r²SCAN+U gives V₂TaFeO₈ (P2/m) a heat of formation of -2.50 eV per atom.

Measurements on HgNa2O2 (I4/mmm) find a volume of 15.49 Å³/atom (diffraction). r2SCAN meta-GGA predicts that HgNa₂O₂ (I4/mmm) has a V/N of 15.2 A^3/atom.

r2SCAN meta-GGA predicts that TiMnB (P-62m) has a total magnetic moment per atom of 0.55 μB per atom.

r²SCAN+rVV10 predicts that PbCd2O4 (Pbam) has a K0 of 142 GPa.

r²SCAN+U predicts that Na2CuFeO4 (I-4) has a V/N of 11.8 A^3/atom.

HSE06 hybrid DFT gives RbClO4 (C2/m) a calculated bandgap of 7.72 eV.

r²SCAN+rVV10 predicts that CoK₂Te₂ (Ibam) has a V/N of 34.0 A^3/atom.

r2SCAN meta-GGA predicts that NiCeP (P6₃/mmc) has a max. atomic moment of 0.82 μB, a saturation magnetic polarisation Js of 0.21 T, an absolute DOS spin polarization at EF of 68 % and a lowest energy among non-FM spin configurations, referenced to FM of 22 meV per magnetic atom.

r2SCAN meta-GGA gives Ag2CoF5 (C2/c) a heat of formation of -1.71 eV per atom.

Measurements on Tl4CuTe3 (I4/mcm) find a formation enthalpy of -203.8 kJ/mol (298 K, EMF). r²SCAN+rVV10 gives Tl4CuTe3 (I4/mcm) a heat of formation of -0.09 eV per atom.

r²SCAN+rVV10 predicts that Bi₂Au₃NaRb₂ (P2₁/m) has a V/N of 30.4 A^3/atom.

HSE06 hybrid DFT predicts that TaCaF₇ (Cmcm) has a total magnetic moment per atom of 0.00 μB per atom.

r²SCAN+rVV10 predicts that MnLa₂O₄ (I4/mmm) has a volumetric mass density of 6.79 g/cm³, an energy relative to competing phases of 94 meV per atom, an energy of cohesion of 6.48 eV per atom and a density of states at the Fermi level of 0.12 per eV per atom.

r2SCAN meta-GGA predicts that inverse Heusler RhFe₂Ge has a V/N of 12.7 A^3/atom.

HSE06 hybrid DFT predicts that HgNa₂F₄ (Pbam) has a calculated smallest direct gap of 4.21 eV.

DFT (PBE) gives Sn₃Pt₆Mg₅Sc (P3m1) a heat of formation of -0.79 eV per atom.